First-principles data

mercurous sulphate (space group #13) was studied in rev-vdW-DF2, where its average volume per atom equals 17.0 A^3/atom. When it is measured, the volume is 16.59 Å³/atom (295 K, diffraction).